Computed values

[r²SCAN+SOC] Cu2Te2S in C2/m: average DOS within approximately ±0.2 eV of the Fermi level = 0.429 states/eV per atom
[HSE06] Ag6AsPS8 in Pm, -1.6% uniaxial strain along [100]: lowest zone-center optical phonon frequency (negative if imaginary) = 28.04 cm^-1
[r²SCAN] Ta6As5P in P-62m: theoretical density = 12.07 g/cm³, average nearest-neighbour interatomic distance = 2.582 Å, lattice parameter along the a axis = 5.881 Å, unit-cell parameter c = 6.849 Å, Ta-site bond length averaged over the 6 nearest neighbours = 2.603 Å
[PBEsol] CsZnInBr4Cl2 in C2: bulk modulus K = 16 GPa
[r²SCAN+D3(BJ)] CsNaAuBi in Ama2: calculated electronic band gap = 0.7 eV
[HSE06] WH in P63/mmc, -1.5% biaxial strain in the (0001) plane: average DOS within approximately ±0.2 eV of the Fermi level = 0.264 states/eV per atom, ⟨v_F⟩ = 5.068 10⁵ m/s, elastic strain energy = 7.609 meV/atom, half-trace of the in-plane stress tensor (compression negative) = -10.07 GPa
[HSE06] Sc4Al3InO12 in P-1: calculated electronic band gap = 6.4 eV
[r²SCAN] Hf3ZrCN3 in Pm-3m, +0.8% biaxial strain in the (110) plane: mean atomic volume = 12 Å^3/atom
[GAM] Si2Ge3C in Cm: formation energy per atom = 0.3 eV atom⁻¹
[PET-OMat-S (machine-learned potential)] Y2HfN3 in P-3m1: formation energy per atom = -1.8 eV atom⁻¹
[rVV10] GeIn4STe6 in P-3m1, on the lattice of GeAs4STe6 (remark: without LO-TO splitting): maximum zone-center phonon frequency (no LO-TO splitting) = 182 cm^-1
[PBEsol] BeCd2HgSe4 in Pmm2: lowest zone-center optical phonon frequency (negative if imaginary) = 25.10 cm^-1, mean phonon thermal conductivity κ_ph at a temperature of 300 K = 1.940 W/mK, isotopically pure lattice thermal conductivity κ_pure at 300 K, averaged over x, y and z = 1.962 W/mK
[PBEsol] TiRu2Ge in Fm-3m, +1.8% shear strain between [110] and [001]: calculated electronic band gap = 0.0 eV
[r²SCAN] MgHf2Ir3 in P4/mmm: theoretical density = 15.92 g/cm³, average nearest-neighbour interatomic distance = 2.761 Å, lattice parameter along the a axis = 3.149 Å, unit-cell parameter c = 10.07 Å, Hf-site bond length averaged over the 12 nearest neighbours = 2.913 Å
[AK13] NaAlPH in P63mc, at 2.5 GPa: orientationally averaged electronic relative permittivity ε_r,∞ = 4.415, orientationally averaged refractive index in the long-wavelength limit = 2.101, double refraction (n_e − n_o) = -0.419
[PET-MAD-S 1.6+D3(BJ) (machine-learned potential)] AlAsO4 (aluminum arsenate) in Cmmm: mean atomic volume = 9 Å^3/atom [measured: AlAsO4 (P3121): volume 13.66 Å³/atom (diffraction)]